First-principles data

formula  space group  theory  remark  V/N [Å³/atom]  experiment
CaAg2TeSe4  Imma  r²SCAN  -  23.9  -
Na2TiO3  C2/c  r²SCAN  -  13.2  -
AlNiYb  P-62m  PBEsol  -  17.1  -
InCs2Br5  I4mm  HSE06  -  43.7  -
Sn2In3RhLa3  P-62m  PET-OMat-S (machine-learned potential)  -  27.2  -
Ag2MnCr2S6  C2/m  r²SCAN  -  20.5  -
ZnAg2Ca3  P4/mmm  r2SCAN+SOC  -  24.9  -
In2F3  C2/m  HSE06  -  18.7  -
Pb3SnS4  P21/m  PBEsol  -  25.2  -
L12 Co3Ti  -  PBEsol  -  11.2  volume = 11.38 Å³/atom (diffraction)
InAu4  I4/m  PBEsol  -  17.7  -
Ti4Ni5Ag3Al4  P-43m  vdW-DF2  -  15.2  -
GaY3  Cmmm  SG4  -  27.0  -
Pt2La3Ge4  C2/m  PBEsol  -  22.5  -
SnTiZrHfS8  P2/m  r2SCAN+D3(BJ)  -  21.8  -
Co4TaNb3Si4  Pmm2  HSE06  doubtful  14.2  -